DFT results

Q: What does GGA-PBE give for fluorite CaF₂ (uniaxially strained by +1% along [001]) (remark: without LO-TO splitting)?
A: The top optical phonon is 308 cm-1.
Experimentally, unstrained CaF2 (fluorite, Fm-3m) has a highest zone-centre phonon of 323 cm⁻¹ (single crystal, 300 K, Raman spectroscopy).

Q: What does GGA-PBEsol give for zinc blende CdS [F4̄3m] (under biaxial strain of -0.75% in the (111) plane) (remark: without LO-TO splitting)?
A: The top optical phonon is 239 cm-1.
In experiments on CdS (F-43m), the highest zone-centre phonon is 246 cm⁻¹ (film, 4.1 nm, 100 K, in situ resonant Raman).